Formula, Symmetry, Case, Theory, Calculated band gap Eg [eV], measured
Ga3AlAs4, Cm, -, HSE06@PBE, 1.47, "Ga0.75Al0.25As (alloy, F-43m): band gap = 1.81 eV (film, 300 K, direct, reflectivity)"
AgInOS, "P3m1, #156", under 1 GPa, PBE, 0.00, -
wurtzite GaN, P63mc, "+1% biaxial strain in the (0001) plane, other dimensions held", HSE06@PBE, 3.06, "unstrained GaN (2H, P63mc): band gap = 3.4 eV"
platinum ditelluride, -, freestanding sheet, HSE06, 1.15, -
niobium(III) nitride, "P-62m, #189", -, PW91, 0.00, "NbN (Fm-3m): band gap = 0 eV (a metal, no gap)"
GeTiO3, "P4mm, #99", -, revPBE+U, 2.21, -
BST 50/50, "P4/mmm, #123", under 1.5 GPa, rev-vdW-DF2, 1.76, "Ba0.5Sr0.5TiO3 (alloy, Pm-3m): optical gap = 3.2 eV (film, spin-coated at 8000 rpm on Si, annealed at 850 C, Tauc plot from reflectance)"
LiCaInF6, "P-31c, #163", -, mBJ, 8.86, -